- boron nitride (Fmm2), -0.75% equibiaxial strain in (010): GFN1-xTB (tight binding) lowest optical phonon frequency at Γ (imaginary shown as negative) 625.8 cm⁻¹
- MgCNi3 (Pm-3m): r2SCAN meta-GGA V/N 10.8 Å³/atom
- Zr10Al7 (P-31m): PET-OMat-S (machine-learned potential) elastic modulus C<sub>11</sub> 89.33 GPa, elastic modulus C<sub>12</sub> 140.4 GPa, elastic modulus C<sub>13</sub> 60.03 GPa, elastic modulus C<sub>33</sub> 105.8 GPa, elastic modulus C<sub>44</sub> 23.88 GPa
- lead zirconium niobium oxide Pb<sub>2</sub>ZrNbO<sub>6</sub> (P4/mmm), at 20 GPa: PBE+SOC density of electronic states g(E) within roughly 0.2 eV on either side of the Fermi level 0.349 states/eV per atom
- SnFe<sub>6</sub>Ge<sub>2</sub>Si<sub>3</sub> (P3m1): DFT (PBEsol) calculated band-gap energy 0.00 eV
- ZrSiC2 (P63mc), -1% biaxial strain in the (0001) plane: PET-OMAD-S (machine-learned potential) energy relative to the unstrained structure 2.343 meV atom⁻¹, avg. in-plane stress (+ = tension) -2.801 GPa
- strontium calcium hafnium oxide SrCaHf<sub>2</sub>O<sub>6</sub> (I-42m): DFT (PBEsol) formation energy -3.48 eV per atom
- ordered Ta<sub>0.4</sub>Nb<sub>0.6</sub>N (R-3m): DFT-LDA V/N 10.4 Å³/atom
- β-quartz-type beryllium fluoride: DFT (PBEsol) theoretical density 2.118 g/cm3, mean NN distance 1.551 angstrom, a-axis lattice constant 4.884 angstrom, lattice parameter c 5.351 angstrom, shortest interatomic distance involving Be 1.551 angstrom [experiment: a = 4.9, c = 5.38 Å (diffraction); BeF2 (amorphous): density = 1.986 g/cm³ (298 K)]
- PtCu<sub>2</sub> intermetallic (C2/m), +3% (001) biaxial strain, out-of-plane dimension fixed: DFT-LDA density of electronic states g(E) within roughly 0.2 eV on either side of the Fermi level 0.420 states/eV per atom, energy relative to the unstrained structure 31.29 meV atom⁻¹, avg. in-plane stress (+ = tension) 12.51 GPa
- perovskite TaSrNO<sub>2</sub> (I4/mcm), +3% equibiaxial strain in (100): DFT (PBE) calculated minimum direct band gap 1.070 eV [experiment: unstrained TaSrNO2 (perovskite, I4/mcm): optical gap = 2.1 eV (powder, 298 K, diffuse reflectance onset)]
- PbCaO2 (P-6m2): HSE06@PBE calculated band-gap energy 2.45 eV
- lutetium yttrium oxide LuYO<sub>3</sub> (P3m1), cell parameters taken from LaYO<sub>3</sub>: DFT (PBEsol) m<sub>e</sub>* 0.36 m₀
- Zr<sub>2</sub>N<sub>2</sub>O (P1), [001] axis strained uniaxially by -1.5%: DFT (PBE) energy relative to the unstrained structure 1.860 meV atom⁻¹, uniaxial stress (tension positive) -2.975 GPa
- Ta2MoLi (Fm-3m): DFT (PBEsol) V/N 16.0 Å³/atom
- PbGe<sub>5</sub>C<sub>6</sub> (P3m1): DFT (PBEsol) formation energy 0.63 eV per atom
- WMoO6 (P4/mmm): DFT (PBE) formation energy -2.01 eV per atom
- SnCsClI<sub>2</sub> (Pmmm), [010] axis strained uniaxially by -0.5%: revPBE m<sub>e</sub>* 0.80 m₀
- wurtzite gallium arsenide (P6<sub>3</sub>mc): r2SCAN meta-GGA lowest optical phonon frequency at Γ (imaginary shown as negative) 60.97 cm⁻¹
- Hg2SO4 (P2/c), -3% biaxial strain in the (001) plane, other dimensions held: rev-vdW-DF2 m<sub>e</sub>* 0.38 m₀
- Au5Sn (R32): WC calculated band-gap energy 0.00 eV [experiment: band gap = 0 eV (a metal, no gap)]
- LiCrRu<sub>2</sub> intermetallic (Fm-3m): DFT (PBEsol) V/N 12.0 Å³/atom
- ordered W<sub>0.5</sub>Mo<sub>0.5</sub>Te<sub>2</sub>, 2D sheet: HSEsol calculated band-gap energy 0.00 eV
- IrCuAl<sub>2</sub> intermetallic (Cmmm): LAK (remark: doubtful: it includes the strain energy of another functional's geometry) formation energy -0.44 eV per atom